WPtAu (I4mm, #107) was studied in PBEsol, where its V/N equals 16 Å^3/atom.

LaAuS2 (R-3m) was studied in r2SCAN, where its V/N equals 31 Å^3/atom.

ordered Mo₀.₂₅W₀.₇₅ (Immm, #71) ((010) plane strained biaxially by -2%) was studied in r2SCAN+SOC, where its V/N equals 15 Å^3/atom.

Within PET-MAD-S 1.6 (machine-learned potential), Li2B2STe2Se (C2) is found to have a V/N of 19 Å^3/atom.

Within PBEsol, PbSO (P2₁2₁2, #18) is found to have a V/N of 21 Å^3/atom.

TiW₃ (Cmcm, #63) was studied in PBEsol, where its V/N equals 16 Å^3/atom.

BiCuOS (bismuth copper oxysulfide) (P4/nmm, #129) was studied in MS-B86bl, where its V/N equals 16 Å^3/atom.

Within PET-OMat-S (machine-learned potential), Al2TeSe4 (I4/m) (at 0.5 GPa) is found to have a V/N of 28 Å^3/atom.

MnCu2Al Heusler alloy (Fm-3m) was studied in r2SCAN, where its V/N equals 13 Å^3/atom. In experiments on MnCu2Al (Fm-3m), the volume is 13.17 Å³/atom (diffraction).

Within HSE06, BaPdSi₃ (I4mm, #107) is found to have a V/N of 20 Å^3/atom.

Hf₂SSe₂Te (P3m1, #156) (+0.75% axial strain in the [112̄0] direction) was studied in r2SCAN+D3(BJ), where its V/N equals 26 Å^3/atom.

Within SevenNet-0 (machine-learned potential), V₆Pd₂CuAu (Amm2, #38) is found to have a V/N of 14 Å^3/atom.

Within PBEsol, Ba₂SrCaAu (P4/mmm, #123) is found to have a V/N of 47 Å^3/atom.

Au₂InScSe₃S (P1, #1) was studied in PET-MAD-S 1.6 (machine-learned potential), where its V/N equals 25 Å^3/atom.

Within PBEsol, CsO₄I (I4₁/amd, #141) is found to have a V/N of 22 Å^3/atom. When CsO4I (Pnma) is measured, the volume is 21.20 Å³/atom (diffraction).

Ca2N2H (C2/c) was studied in r2SCAN, where its V/N equals 15 Å^3/atom.

Within GFN1-xTB (tight binding), C (carbon) (R3̄m, #166) (+3.6% axial strain in the [0001] direction) is found to have a V/N of 9 Å^3/atom. As measured, unstrained C (Fd-3m) has a volume of 5.67 Å³/atom (293 K, diffraction).

Within r2SCAN, chalcopyrite copper gallium diselenide is found to have a V/N of 22 Å^3/atom. Measurements on it find a volume of 21.76 Å³/atom (293 K, diffraction).

Within HSE03, CoNi₃ (C2/m, #12) (remark: doubtful: the cell isn't fully relaxed) is found to have a V/N of 12 Å^3/atom.

CaS₃ (calcium trisulfide) (Aea2, #41) ((001) plane strained biaxially by -2.25%) was studied in r2SCAN+D3(BJ)-ATM, where its V/N equals 21 Å^3/atom.

Within LDA, Sn₃InO (Pm3̄m, #221) ((001) plane strained biaxially by +1%) is found to have a V/N of 22 Å^3/atom.

Within r2SCAN, In₂SnS (I4̄2d, #122) is found to have a V/N of 31 Å^3/atom.

Within SevenNet-0 (machine-learned potential), Ba₂ZnAl₇ (P4̄m2, #115) is found to have a V/N of 24 Å^3/atom.

Within PET-MAD-S 1.6 (machine-learned potential), RbClF (I4/mmm, #139) is found to have a V/N of 25 Å^3/atom.

Within r2SCAN, TaNO (C2/m) (+1.2% biaxial strain in the (100) plane) is found to have a V/N of 14 Å^3/atom. Experiment gives unstrained TaNO (C2/m) a volume of 13.51 Å³/atom (diffraction).

Na₂LaScSeS₃ (Pm, #6) was studied in vdW-DF3-opt2, where its V/N equals 23 Å^3/atom.

SrNiCuSi (R3m, #160) was studied in r2SCAN-L, where its V/N equals 19 Å^3/atom.

Within PET-OMat-S (machine-learned potential), Rb2KTeH (P4/mmm) is found to have a V/N of 35 Å^3/atom.

Within r2SCAN+SOC, Rb2SeBr4 (I4/mmm) is found to have a V/N of 38 Å^3/atom.

Within r2SCAN, LuZrTi₂P₂ (I4mm, #107) is found to have a V/N of 17 Å^3/atom.

Within vdW-DF3-opt2, In₃BN₄ (P4̄3m, #215) is found to have a V/N of 13 Å^3/atom.

SrHOBr (P6₃mc, #186) was studied in LDA, where its V/N equals 19 Å^3/atom.